Simulation summary

At the HSE06 level, NaTlF₄ [I4₁/amd, no. 141] shows a computed E_g^dir of 4.09 eV.
At the HSE06 level, MgSc₂Te₄ [Fd-3m, no. 227] shows a computed E_g^dir of 1.16 eV.
At the HSE06 level, LiAlH₄ [I-4, no. 82] shows a computed E_g^dir of 6.97 eV.
According to HSE06, RbLiPb₂Te₃ [P-6m2, no. 187] has a computed E_g^dir of 1.87 eV.
According to HSE06, BrCl [Cmcm, no. 63] has a computed E_g^dir of 3.08 eV.
According to HSE06, beta-BeO has a computed E_g^dir of 9.18 eV. Experiment gives BeO (P63mc) a band gap of 10.5 eV (300 K, average over anisotropy).
At the HSE06 level, Ra₂BaI₃F₃ [Cmme, no. 67] shows a computed E_g^dir of 5.19 eV.
At the HSE06 level, BI₃ [P6₃/mmc, no. 194] shows a computed E_g^dir of 3.42 eV.
According to HSE06, YAgO₂ [P6₃/mmc, no. 194] has a computed E_g^dir of 4.34 eV, a D_calc of 5.75 g/cm3 and a signed distance to the hull of all other phases (positive above) of -21 meV atom⁻¹.
At the HSE06 level, ICl₃ [P-1, no. 2] shows a computed E_g^dir of 2.57 eV.
According to HSE06, SnICl [Imma] has a computed E_g^dir of 1.63 eV.
At the HSE06 level, BiBr₃ [Immm, no. 71] shows a computed E_g^dir of 2.21 eV.
According to r2SCAN, CaSnN2 [R-3m] has a computed E_g^dir of 2.16 eV. As measured, CaSnN2 (R-3m) has a band gap of 2.3 eV (UV-vis diffuse reflectance).
At the r2SCAN+rVV10 level, NaPaKr₂Cl₆ [P-3m1, no. 164] shows a computed E_g^dir of 2.94 eV.
At the HSE06 level, Rb₂HfF₆ [P-3m1, no. 164] shows a computed E_g^dir of 9.54 eV.
According to HSE06, SrGaGeH [P3m1, no. 156] has a computed E_g^dir of 1.24 eV, a D_calc of 4.98 g/cm3 and a signed distance to the hull of all other phases (positive above) of -53 meV atom⁻¹.
At the HSE06 level, Ca₄SnS₅ [I4/mmm, no. 139] shows a computed E_g^dir of 0.77 eV, a D_calc of 3.11 g/cm3 and a signed distance to the hull of all other phases (positive above) of 26 meV atom⁻¹.
At the HSE06 level, KNaTlPO₄ [P2₁/m, no. 11] shows a computed E_g^dir of 5.25 eV.
According to HSE06, ZnInPS [Pmn21] has a computed E_g^dir of 1.80 eV, a D_calc of 4.39 g/cm3 and a signed distance to the hull of all other phases (positive above) of 55 meV atom⁻¹.
At the r2SCAN+rVV10 level, Rb₂NaTlCl₄ [R-3m, no. 166] shows a computed E_g^dir of 5.01 eV.
According to HSE06, PbBiO2I [Imma] has a computed E_g^dir of 2.64 eV and a D_calc of 5.70 g/cm3.
At the r2SCAN+rVV10 level, Cs3Hg2F7 [I4/mmm] shows a computed E_g^dir of 3.49 eV.
According to HSE06, AcCuCdSe3 [Cmcm] has a computed E_g^dir of 1.77 eV.
At the HSE06 level, BaSn(PO₄)₂ [R-3, no. 148] shows a computed E_g^dir of 6.13 eV. In experiments on BaSn(PO4)2 (C2/m), the optical gap is 3.65 eV (UV absorption edge, UV-Vis absorption).
At the HSE06 level, ThH2Br2 [P-3m1] shows a computed E_g^dir of 3.68 eV.
At the HSE06 level, Na₂ZnNCl [P4/mmm, no. 123] shows a computed E_g^dir of 3.52 eV.
At the HSE06 level, marcasite-type FeSe2 [Pnnm] shows a computed E_g^dir of 2.20 eV.
According to HSE06, Na₂TiWO₆ [R3, no. 146] has a computed E_g^dir of 3.80 eV, a computed energy gap including spin-orbit interaction of 3.72 eV, a D_calc of 5.52 g/cm3 and a signed distance to the hull of all other phases (positive above) of 28 meV atom⁻¹.
At the HSE06 level, Ba₄Pb₃O₁₀ [Cmce, no. 64] shows a computed E_g^dir of 1.01 eV and a computed energy gap including spin-orbit interaction of 0.99 eV.
According to HSE06, BaIn2Po4 [I-4] has a computed E_g^dir of 1.23 eV.
At the HSE06 level, Mg₂Al₂Se₅ [P-3m1, no. 164] shows a computed E_g^dir of 2.12 eV, a D_calc of 3.76 g/cm3 and a signed distance to the hull of all other phases (positive above) of 25 meV atom⁻¹.
According to HSE06, half-Heusler HfPtGe [F-43m] has a computed E_g^dir of 1.98 eV.